monoclinic Sr2CoGa2O6 (strontium cobalt gallium oxide) in C2/m was studied in r2SCAN (remark: doubtful), where its hole mass (harmonic mean over directions) equals 6.529 m_e.

triclinic C10H4N2S2 in P-1 (at 4 GPa) was studied in LDA, where its volume equals 9.7 Å³ per atom. Experiment gives C10H4N2S2 (P-1) at ambient pressure a volume of 12.78 Å³/atom (173 K, diffraction).

Within PET-OMAD-S (machine-learned potential), cubic Zr4Pt7Ge6 (zirconium platinum germanide) in Im-3m is found to have a longitudinal speed of sound in a polycrystal of 4.221 km/s, a transverse speed of sound in a polycrystal of 1.808 km/s and an elastic Debye temperature of 238.8 K.

Within HSE06+D3(BJ), monoclinic C7H8Se in P21 is found to have a mean electron effective mass of 1.45 electron masses.

Within LDA, monoclinic KBiSTe in P21/m is found to have an energy relative to the R3m order with 33% unlike pairs of 9.940 meV/atom.

CrMn2Ir3 in Amm2 was studied in MACE-MPA-0 (machine-learned potential), where its volume equals 13.2 Å³ per atom.

Within HSE06, rhombohedral V-Cr-Mn compound V2CrMn3 in R-3m (on the lattice of Mo2CrMn3) is found to have a calculated band gap of 0.00 eV.

Within evGW@r2SCAN, orthorhombic pentafluorophenylsilver in Cmcm is found to have a calculated smallest direct gap of 6.135 eV.